First-principles data

Within r2SCAN, the AsIn₃PSb (010) surface (Cm) (6.5 Å thick) is found to have a CBM depth below vacuum of 4.42 eV.

Within r²SCAN+D3(BJ), a (100) thin film of MgTe₃Zn₂ (t_film ≈ 11 Å, surface ∥ parent {110}_cubic, outermost Te → O) is found to have a CBM depth below vacuum of 4.08 eV.

Within HSE06, a nanosheet of 3R-tungsten disulfide (R3m) (1 monolayer) is found to have a CBM depth below vacuum of 3.63 eV.

When GeSe (Pnma) is measured, the electron affinity is 4.27 eV (ionisation energy less the band gap). Within PBEsol, a nanosheet of rhombohedral germanium selenide (1 monolayer) (remark: doubtful) is found to have a CBM depth below vacuum of 3.84 eV.

Within PBE+D3(BJ), a sheet of HfZrSnSe6 (Cm) (1 layer) is found to have a CBM depth below vacuum of 5.30 eV.

Within HSE06@PBE, a nanosheet of Mo₃S₅Se (remark: doubtful) is found to have a CBM depth below vacuum of 3.94 eV.

A nanosheet of SSeSn (P3m1) (thickness of 5 layers) was studied in HSE03 (remark: doubtful), where its CBM depth below vacuum equals 5.62 eV.

The (010) surface of In2SbAs (Cm) (6.7 Å film) was studied in LDA, where its CBM depth below vacuum equals 4.61 eV.

The (010) surface of Ag2O3 (Fdd2) (9.6 Å film) was studied in PBEsol, where its CBM depth below vacuum equals 6.45 eV.

the GePbSSe (100) surface (Pmn2₁) (4.1 Å thick) was studied in HSE06, where its CBM depth below vacuum equals 3.38 eV.

the ordered CdS₀.₇₅Se₀.₂₅ (010) surface (Cm) (6.4 Å thick) was studied in LDA, where its CBM depth below vacuum equals 4.47 eV.

Within PBE0@PBE, a nanosheet of SeTeW (R3m) (thickness of 3 layers) (remark: doubtful: the step to a band edge, which was taken from another method's bands, may not hold here) is found to have a CBM depth below vacuum of 4.57 eV.